Compound  Symmetry  System  Theory  Remark  Result  measured
Ga2TeSe  -  2D slab  r2SCAN meta-GGA  doubtful  EA 4.05 eV  -
BeLiAs(0 0 1) surface  #129  12.1 Å film  PBE0@PBE  -  calculated bandgap energy 2.42 eV  -
AlYPAs  #25  substitutional silicon impurity at the aluminum site (SiAl), 25% Si  r2SCAN meta-GGA  -  a 4.056 Å; b lattice parameter 4.120 Å; lattice constant c 6.303 Å; ⟨d⟩ from the doped site to its 4 NNs 2.375 Å; atomic volume change ΔΩ/Ω0 -1.527 %  -
Mg3H2Cl4  -  (100)-oriented film, about 7 Å thick (on the ordered crystal's own axes), with I for the outermost Cl  SCAN  -  EA 3.03 eV  -
PdTa2S6  #12  -  rev-vdW-DF2  -  a 11.84 Å; b lattice parameter 3.265 Å; lattice constant c 9.971 Å; density 6.315 g cm⁻³; average nearest-neighbor distance 2.411 Å; cell angle beta (conventional cell) 115.7 degrees  a = 11.787, b = 3.272, c = 9.971 Å (diffraction, on the paper's own axes)
wurtzite AlN(10-10) surface  -  13.5 Å film  HSE06@PBE  -  calculated direct band gap 4.047 eV  bulk AlN (adamantine, P63mc): band gap 6.2 eV (300 K)
BiSb3Te6  -  neutral tellurium vacancy (VTe) (site 1 of 6) in a sheet, 20-atom cell  DFT (PBEsol)  doubtful  ionization potential (IP) 4.79 eV  -
Cd10SeSTe8  #6  -  DFT (PBEsol)  -  density 5.807 g cm⁻³; average nearest-neighbor distance 2.725 Å; a 7.793 Å; b lattice parameter 4.510 Å; lattice constant c 18.53 Å; cell angle beta (conventional cell) 97.99 degrees  -
Zn3CdSe4  #215  substitutional indium impurity at the cadmium site (InCd), 1 in 4  r²SCAN+SOC  doubtful: it includes the strain energy of another functional's geometry  energy of substitution 1.37 eV  -
B2Te5(1 0 0) surface  #87  8.0 Å film  r²SCAN+D3(BJ)-ATM+SOC  doubtful: it includes the strain energy of another functional's geometry  surface energy γ 0.29 J/m^2  -
Mo3WS8  #25  -  GW (G0W0@PBEsol)  -  calculated bandgap energy 1.26 eV  -
IrBa2O4  #139  neutral oxygen vacancy (VO) (next to 2 Ir), 35-atom cell, from the pure elements  DFT (PBE)  doubtful: it includes the strain energy of another functional's geometry  formation enthalpy 2.99 eV  -
MoNbS2Se2  #187  -  r²SCAN+D3(BJ)  -  electronic density of states near the Fermi level (within about 0.4 eV) 0.467 states/eV per atom  -
GaN  -  (110)-oriented film, about 10 Å thick, with In for the outermost Ga  DFT (PBEsol)  -  average nearest-neighbor distance 1.959 Å; vertical distance between the top and bottom atoms 8.393 Å; nearest-neighbour separation between a substitutional atom and the host film 2.055 Å  -
W3NbS4Se4  #8  2D slab, 1 layer  r²SCAN+D3(BJ)  -  calculated bandgap energy 0.00 eV  -
Nb2CrMnP2  Pmn21  (100) surface, 5.3 Å film  DFT (PBEsol)  -  total magnetic moment per atom 0.65 μB per atom  -
η-Sn4Au  #68  -  rev-vdW-DF2  -  electronic density of states near the Fermi level (within about 0.2 eV) 0.468 states/eV per atom  -
rock-salt NaH  -  neutral sodium vacancy (VNa), 32-atom cell, H-rich  MACE-MPA-0 (machine-learned potential)  -  formation enthalpy 0.75 eV  -
SnO  Pmn21  -  PBE+D3(BJ)  -  volume per atom 18.6 A^3/atom  SnO (P4/nmm): volume 17.48 Å³/atom (diffraction)
AlGaAs2(11-20) surface  #156  8.0 Å film  HSE06@PBE  -  calculated bandgap energy 2.06 eV  -
GaAl3Sc4O12  #146  -  SevenNet-l3i5 (machine-learned potential)  -  incompressibility 193 GPa  -
rutile TiO2  #136  substitutional nitrogen impurity at the oxygen site (NO), 1 in 16  PBE+U  -  net magnetic moment of the simulation cell (spin only) 1 μB; maximum local spin moment 0.642 μB  -
CdI2-type MgI2  #164  -  rev-vdW-DF2  doubtful: it includes the strain energy of another functional's geometry  E_form -1.39 eV per atom  formation enthalpy -364 kJ/mol, or -1.26 eV/atom (trigonal)
ZrHfC2(10-10) surface  #166  4.7 Å film  PET-OMAD-S (machine-learned potential)  -  surface energy γ 3.92 J/m^2  -
AuCuSb  Pmm2  neutral Au-on-Cu antisite (12-fold site), 24-atom cell  DFT (PBE)  -  electronic density of states near the Fermi level (within about 0.4 eV) 0.325 states/eV per atom  -
GeBi2Te4  #166  substitutional antimony impurity at the tellurium site (SbTe) (3-fold site), 1 in 16  rev-vdW-DF2  -  energy of substitution 0.71 eV  -
SnMg2O4(1 0 0) surface  #55  5.2 Å film  PBEsol+D3  doubtful: it includes the strain energy of another functional's geometry  surface energy γ 1.90 J/m^2  -
BN  #187  2D slab, 4 layers  rev-vdW-DF2  -  average nearest-neighbor distance 1.449 Å; vertical distance between the top and bottom atoms 9.793 Å; avg. interlayer spacing 3.264 Å  -
Cd2AsP3  #5  neutral hydrogen interstitial defect (H_{i}), 24-atom cell, from the pure elements  r2SCAN meta-GGA  doubtful: it includes the strain energy of another functional's geometry  formation enthalpy 1.40 eV  -
Co2Cu2AsSb  #99  neutral copper vacancy (VCu) (next to 4 As, 4 Co and 1 Sb), 24-atom cell, from the pure elements  PET-OMat-S (machine-learned potential)  -  formation enthalpy 0.03 eV  -
Ti3V2Si3  P63/mcm  Mn substituting for V, 1 in 8  MS2  -  electronic density of states near the Fermi level (within about 0.4 eV) 0.615 states/eV per atom  -
InCuSeS(0 1 0) surface  #9  11.9 Å film  DFT (PBE)  -  ionization potential (IP) 4.92 eV  -